## CdPbTe2 (R3m), two-dimensional (2D) nanosheet, 3 ML
PBE+D3 results
remark: doubtful
ionization energy: 5.41 eV

## corundum-type gallium oxide (0001), 4.5-Å-thick slab
PBE+D3(BJ) results
ionization energy: 6.18 eV

## rutile TiO2 (P42/mnm), (100) surface, 9.2 Å film
r²SCAN results
ionization energy: 8.09 eV
observed: TiO2 (P42/mnm): ionisation energy 8.2 eV ((110) face)

## ordered Mg0.8Zn0.2S (100) (C2/m), 5.3-Å-thick slab
vdW-DF-cx results
ionization energy: 4.96 eV

## lead bromide (R-3m), two-dimensional (2D) nanosheet, 3 ML
HSE06@PBE results
ionization energy: 7.48 eV

## GaAlO3 (R3m), sheet, 1 layer
PBE+D3 results
remark: doubtful
ionization energy: 8.39 eV

## ordered Si0.5Ge0.5 (010) (Pmm2), H-terminated 5.9 Å slab
GGA-PBE results
ionization energy: 4.76 eV

## molybdenum trioxide-II (P2_1/m), two-dimensional (2D) nanosheet, 2 ML
r²SCAN+rVV10 results
ionization energy: 8.85 eV
observed: MoO3 (Pnma): ionisation energy 9.5 eV

## ordered Cd0.5Zn0.5Se0.5Te0.5 (11-20) (R3m), 12.7-Å-thick slab
r²SCAN results
ionization energy: 5.45 eV

## Nb3N5 (001) (Cmcm), 5.2-Å-thick slab
GGA-PBE results
ionization energy: 5.39 eV

## ordered W0.5Mo0.5Se2 (Cm), two-dimensional (2D) nanosheet, 2 ML
rev-vdW-DF2 results
remark: doubtful
ionization energy: 5.31 eV

## ordered Cd0.4Hg0.4Zn0.2S (100) (Imm2), 6.1-Å-thick slab
revPBE+D3 results
ionization energy: 5.54 eV